First-principles data

rhombohedral GaCr(BO3)2 (space group R-3) | HSE | calculated smallest valence-to-conduction band separation at the same k-point: 5.11 eV
CuV5O12 (space group C2) | HSE | calculated smallest valence-to-conduction band separation at the same k-point: 1.17 eV
triclinic Ca2ZrTiGe2O10 (space group P-1) | HSE | calculated smallest valence-to-conduction band separation at the same k-point: 5.08 eV
orthorhombic CuHg2GaTe4 (space group Pmn21) | HSE06+D3 | calculated smallest valence-to-conduction band separation at the same k-point: 0.81 eV | calculated Eg (with SOC): 0.55 eV | volumetric mass density: 7.32 g/cm3 | formation energy with respect to competing phases: 15 meV atom⁻¹
scheelite-type BaWO4 (space group I41/a) | HSE06+D3 | calculated smallest valence-to-conduction band separation at the same k-point: 6.48 eV | calculated Eg (with SOC): 6.36 eV | volumetric mass density: 6.51 g/cm3 | formation energy with respect to competing phases: -71 meV atom⁻¹ [measured: density = 6.4 g/cm³ (tetragonal)]
Ba3In(BO3)3 (space group R-3) | HSE | calculated smallest valence-to-conduction band separation at the same k-point: 5.62 eV
tetragonal Cs4RhO5 (space group I4) | HSE | calculated smallest valence-to-conduction band separation at the same k-point: 2.08 eV
orthorhombic Bi2ZnB2O7 (space group Pba2) | HSE | calculated smallest valence-to-conduction band separation at the same k-point: 3.96 eV
rhombohedral Li2GeTeO6 (space group R3) | HSE | calculated smallest valence-to-conduction band separation at the same k-point: 5.62 eV | calculated Eg (with SOC): 5.41 eV | volumetric mass density: 4.93 g/cm3 | formation energy with respect to competing phases: -21 meV atom⁻¹ [measured: band gap = 4.65 eV (powder, diffuse reflectance)]
monoclinic Sb2POF13 (space group P21/c) | r²SCAN+rVV10 | calculated smallest valence-to-conduction band separation at the same k-point: 5.42 eV
monoclinic SrLaNiRuO6 (space group Pc) | HSE | calculated smallest valence-to-conduction band separation at the same k-point: 2.67 eV
ZnAl2GeN4 (space group Pmn21) | HSE | calculated smallest valence-to-conduction band separation at the same k-point: 4.42 eV
tetragonal Ra2ErO3Cl (space group P4/nmm) | HSE (remark: 4f levels left out) | calculated smallest valence-to-conduction band separation at the same k-point: 4.93 eV
hexagonal Sr3SbAs2 (space group P-62m) | HSE | calculated smallest valence-to-conduction band separation at the same k-point: 1.29 eV | calculated Eg (with SOC): 0.21 eV
tetragonal AgCdGaTe3 (space group I-42d) | HSE | calculated smallest valence-to-conduction band separation at the same k-point: 1.15 eV | calculated Eg (with SOC): 0.91 eV
tetragonal Ag2ZnSiS4 (space group I-4) | HSE | calculated smallest valence-to-conduction band separation at the same k-point: 2.98 eV | calculated Eg (with SOC): 2.82 eV [measured: Ag2ZnSiS4 (Pc): optical gap = 3.28 eV (at an unstated temperature, by diffuse reflectance spectroscopy); Ag2ZnSiS4 (Pc): optical gap = 3.28 eV]
Y3VO6 (space group Cmc21) | r²SCAN+U | calculated smallest valence-to-conduction band separation at the same k-point: 1.81 eV
orthorhombic SrFeSbO5 (space group Pbam) | HSE | calculated smallest valence-to-conduction band separation at the same k-point: 3.15 eV
monoclinic Al5Sb3Te3 (space group Cm) | HSE | calculated smallest valence-to-conduction band separation at the same k-point: 1.79 eV | calculated Eg (with SOC): 1.58 eV
orthorhombic Hf2ZrN4 (space group Cmcm) | r²SCANh | calculated smallest valence-to-conduction band separation at the same k-point: 1.03 eV | calculated Eg (with SOC): 0.78 eV | volumetric mass density: 10.02 g/cm3 | formation energy with respect to competing phases: -2 meV atom⁻¹
Ca2PbO4 (space group Pbam) | r²SCAN | calculated smallest valence-to-conduction band separation at the same k-point: 2.19 eV
orthorhombic Rb2Li2ZrSe4 (space group C222) | HSE | calculated smallest valence-to-conduction band separation at the same k-point: 3.22 eV
α-As2Te3 (space group C2/m) | HSE | calculated smallest valence-to-conduction band separation at the same k-point: 0.88 eV | calculated Eg (with SOC): 0.58 eV [measured: band gap = 1.0 eV (298 K)]
monoclinic Cu2Al2Te3S (space group C2) | HSE | calculated smallest valence-to-conduction band separation at the same k-point: 2.06 eV | calculated Eg (with SOC): 1.94 eV